Calculated properties

Stillinger-Weber (force field) predicts that Zn2SSe [R3m] has a cell volume per atom of 21.4 Å³/atom.
GGA-PBEsol predicts that GaNbC2 [P63mc] has a calculated bandgap energy of 0.21 eV.
GGA-PBE predicts that L12 TiPd3 [Pm-3m] has a mass density of 10.10 g/cm^3, a mean nearest-neighbour distance of 2.774 angstrom, a lattice constant a of 3.923 angstrom and an average Ti-site bond length (12 nearest neighbors) of 2.774 angstrom. When TiPd3 (Pm-3m) is measured, a = 3.82 Å (diffraction).
r²SCAN gives TiTa2NbO8 [Cmmm] a mass density of 7.597 g/cm^3, a mean nearest-neighbour distance of 2.007 angstrom, a lattice constant a of 6.803 angstrom, a b lattice parameter of 6.856 angstrom, a lattice parameter c of 5.912 angstrom and an average Ta-site bond length (6 nearest neighbors) of 2.025 angstrom.
HSE06@PBE gives B12GeC2 [Cm] a calculated smallest direct gap of 3.306 eV.
rev-vdW-DF2 gives W2Sn2S5Te3 [P3m1] (+1% biaxial (0001) strain at constant perpendicular cell length) a calculated bandgap energy of 0.00 eV.
r²SCAN gives SiGe [R3m] ((0001) biaxial strain, ε = +0.5%) a calculated smallest direct gap of 0.698 eV.
GGA-PBEsol predicts that NbVO4 [Cmmm] (+2.25% biaxial (001) strain at constant perpendicular cell length) (remark: not the ground state) has a mean nearest-neighbour distance of 2.000 angstrom, a distance from oxygen to the closest atom in its first coordination shell of 1.981 angstrom and a distance from oxygen to the furthest atom in its first coordination sphere of 2.034 angstrom.
HSE03 predicts that a freestanding sheet of TiSn2S6 (in-plane strain: +1.5%, biaxial) has a calculated smallest direct gap of 1.682 eV.
GGA-PBE predicts that InAl2PAs2 [Imm2] ((010) biaxial strain, ε = -1.2%) has a static dielectric constant of 12.5.
GFN1-xTB (tight binding) gives Ga4PAs3 [Pmm2] a lowest q = 0 optical phonon frequency ν_opt (minus sign if imaginary) of 60.57 cm⁻¹.
revPBE gives hexagonal YAlO3 (remark: doubtful: it includes the strain energy of another functional's geometry) a ΔE (vs. I4/mcm phase) of 47.66 meV per atom.
GGA-PBE gives TiNiGe2 [Pmn21] (under uniaxial strain of -0.75% in the [100] direction) an electronic DOS in a window of about ±0.2 eV centered on the Fermi energy of 0.483 states/eV per atom, an E(ε) − E(0) of 0.346 meV per atom and a uniaxial stress σ (positive in tension) of -1.042 GPa.
GGA-PBEsol predicts that InAlN2 [P3m1] (-1.5% uniaxial strain along [0001]) has a calculated smallest direct gap of 0.383 eV. Experiment gives Al0.5In0.5N (alloy, wurtzite, P63mc) an optical gap of 2.56 eV (film, sputtered on sapphire, degenerate n-type 10^20-10^21 cm-3, Burstein-Moss shifted).
HSE06@PBE gives LiBiO3 [R-3c] (lattice parameters set to LiNbO3 values) a calculated bandgap energy of 2.50 eV. In experiments on unstrained LiBiO3 (Pccn), the optical gap is 1.7 eV (diffuse reflectance).
PET-OMAD-S (machine-learned potential) gives TiSiC2 [R3m] (under uniaxial strain of +2.4% in the [0001] direction) an E(ε) − E(0) of 6.478 meV per atom and a uniaxial stress σ (positive in tension) of 7.344 GPa.
GW (G0W0 from PBE) gives Ga3AlO6 [R3] a calculated smallest direct gap of 5.055 eV. In the lab, Al0.5Ga1.5O3 (alloy, monoclinic beta, C2/m) shows a band gap of 5.15 eV (film, XPS energy loss onset).
LDA predicts that BN [F-43m] (+3% uniaxial strain along [111]) (remark: without LO-TO splitting) has an ω_max(Γ) of 1074 cm⁻¹. In experiments on unstrained BN (zinc blende (cubic), F-43m), the highest zone-centre phonon is 1056 cm⁻¹ (Raman scattering).
MACE-MPA-0 (machine-learned potential) predicts that PtIr7Ge7Si [Cm] has a cell volume per atom of 15.8 Å³/atom.
PBE+D3(BJ) gives CrI2 [P21] (under uniaxial strain of -3% in the [100] direction) a cell volume per atom of 31.0 Å³/atom. In the lab, unstrained CrI2 (Cmc21) shows a volume of 33.43 Å³/atom (diffraction).
SevenNet-l3i5 (machine-learned potential) gives Mg2SnGeO6 [R3] a shear modulus (VRH average) of 78.96 GPa, a polycrystalline Young's modulus (Hill) of 201.5 GPa, a C11 of 295.9 GPa, a C12 of 122.6 GPa, a C13 of 74.15 GPa and a C33 of 235.9 GPa.
LDA gives NiCdO4 [Amm2] a ΔH_f of -0.69 eV/atom.
PET-OMat-S (machine-learned potential) gives HfZrTi4N6 [C2] (+1.12% shear strain between [001] and [010]) an E(ε) − E(0) of 0.552 meV per atom and a σ_shear of 1.524 GPa.
LDA gives ZrPtGe2Si2 [C2] (remark: doubtful: it includes the strain energy of another functional's geometry) a ΔH_f of -0.28 eV/atom.
PET-OMAD-S (machine-learned potential) gives ScInGaN3 [P3m1] (remark: without LO-TO splitting) an ω_max(Γ) of 619 cm⁻¹.
GGA-PBE gives Hf2ZrTi2N5 [Imm2] ((100) biaxial strain, ε = +0.8%) an electronic DOS in a window of about ±0.2 eV centered on the Fermi energy of 0.404 states/eV per atom, an E(ε) − E(0) of 2.268 meV per atom and a direction-averaged in-plane stress σ_ip (positive for tension) of 4.193 GPa.
BLYP gives ZrTi4N5 [R-3m] ((10-10) biaxial strain, ε = +1.6%) an electronic DOS in a window of about ±0.2 eV centered on the Fermi energy of 0.446 states/eV per atom.
PET-OMAD-S (machine-learned potential) gives Sr2Zr2P3Cl3 [Amm2] a cell volume per atom of 23.8 Å³/atom.
r²SCAN predicts that a freestanding sheet of SnO (uniaxial ε = +3% along the shortest lattice translation) has a hole eff. mass (directional harmonic avg.) of 2.914 m₀, an E(ε) − E(0) of -0.015 meV per atom and a σ_2D (uniaxial, tensile positive) of 0.059 N/m.
GGA-PBEsol predicts that Y2ScInN4 [P2/m] has a cell volume per atom of 13.1 Å³/atom.
HSE06@PBE predicts that GeSiO4 [Fmmm] (at 8 GPa) has a calculated smallest direct gap of 6.548 eV.
PBE0@PBE predicts that wurtzite ZnO [P63mc] (+5.4% shear strain between [1-100] and [0001]) has a calculated bandgap energy of 3.11 eV. Experimentally, unstrained ZnO (P63mc) has a band gap of 3.3 eV (298 K).